Calculated properties

Compound, Space group, Case, Method, Remark, Calculated electronic band gap [eV], expt.
ZnSnAsP, I212121, +3.6% uniaxial strain along [100], evGW@r2SCAN, -, 1.00, -
orthorhombic URe2, -, under biaxial strain of +2% in the (001) plane, DFT-PBEsol, -, 0.00, -
orthorhombic-I HfO2, -, +1.5% shear deformation between [001] and [010], GLLB-SC, -, 7.43, unstrained HfO2 (phase not stated): band gap 5.65 eV (300 K)
Ir2CuAl4, "R-3m, #166", under biaxial strain of +0.5% in the (0001) plane, rMS-RPBEl, -, 0.00, -
PbSnTeSe, Pmm2, -1% uniaxial strain along [100], MS-B86bl, -, 0.00, -
chalcopyrite MgSiAs2, -, -, r2SCAN0, -, 2.66, band gap 1.83 eV
Li4NCl, R-3m, -, DFT-r2SCAN, -, 2.19, -
C6H9N3S2, "P2_1, #4", under an applied pressure of 0.5 GPa, DD-RSH-CAM, -, 4.08, -
LuPO4, "P4/nbm, #125", -, DFT-HSE06, -, 6.51, LuPO4 (I41/amd): band gap 8.3 eV
alpha-N, "Pa-3, #205", under an applied pressure of 8 GPa, DFT-r2SCAN, -, 6.76, "N2 (Pa-3): optical gap 8.5 eV (film, 6 K, VUV absorption)"
Mn2Fe5Ni3, P2/m, -, PBEsol+SOC, doubtful, 0.00, -
ZnAs2F12, "P-1, #2", under an applied pressure of 6 GPa, optB88-vdW, -, 4.49, -
MnS, P63/mmc, -, PBEsol+DMFT, not the ground state, 0.00, -
C2H6Mg, "P2_1/c, #14", -, DD-r2SCANH, -, 6.40, -
K2AcBiSe4, P2/m, -, DFT-PBEsol, -, 1.73, -
TiO, "P-62m, #189", "+1.5% (0001) biaxial strain, out-of-plane dimension fixed", DFT-r2SCAN, -, 0.00, -
Ru4NiCu3Al8, "Amm2, #38", under biaxial strain of -0.5% in the (010) plane, WC, -, 0.00, -
Sr4Pd8Bi3Sb, "Fmm2, #42", under biaxial strain of +3% in the (010) plane, DFT-HSE06, -, 0.00, -
Lu2ZnGe2, "Immm, #71", -, DFT-HSE06, -, 0.00, -
Al3Te2Se2, "C2/m, #12", keeping the Sc3Te2Se2 lattice, r2SCAN+rVV10, -, 0.00, -
MgBeZn4S6, "Cm, #8", -, DFT-HSE06, -, 3.87, -
BaGe4O9, "P321, #150", "+1.6% (11-20) biaxial strain, out-of-plane dimension fixed", DFT-HSE06, -, 5.02, -
Mg6Te5Se, "C2/m, #12", -, DFT-HSE06, -, 1.18, -
Ga4BPAs4, "Imm2, #44", under biaxial strain of +1% in the (100) plane, GW (G0W0@r2SCAN), -, 0.88, -
LiInC, P63/mmc, -, DFT (LDA), -, 0.40, -
ordered PbSe0.5Te0.5, "R-3m, #166", -, DFT-HSE06, -, 0.98, "PbSe0.5Te0.5 (alloy, Fm-3m): band gap 0.3 eV (300 K, optical gap)"
KBaP, "F-43m, #216", under biaxial strain of +1.2% in the (110) plane, DFT-HSE06, -, 1.73, -
cubic Ba2BiTaO6, "Fm-3m, #225", -, DFT-r2SCAN, -, 2.99, "Ba2BiTaO6 (R-3): band gap 3.2 eV (film, 40 nm, optical absorption)"
GeHfO3, "Pm-3m, #221", -, mBJ, -, 2.44, -
AgTeS2, "Pmn2_1, #31", under biaxial strain of -1% in the (010) plane, HISS+SOC, -, 0.00, -
γ-CuTi-type TiAg, -, +1.6% uniaxial strain parallel to [110], DFT-HSE06, -, 0.00, -
Heusler CrNi2Al, -, -, DFT-r2SCAN, -, 0.00, -